DFT results

formula  symmetry  case  method  result  experimental value
Zn3In2S6  P3m1  +3.6% biaxial strain in the (0001) plane  DFT (LDA)  volume 21.1 Å³ per atom  unstrained Zn3In2S6 (P3m1): volume = 22.29 Å³/atom (diffraction)
tetragonal TiCo2Al  #123  -  DFT (PBE)  lowest optical phonon at the zone centre (negative if imaginary) 182.8 cm⁻¹  -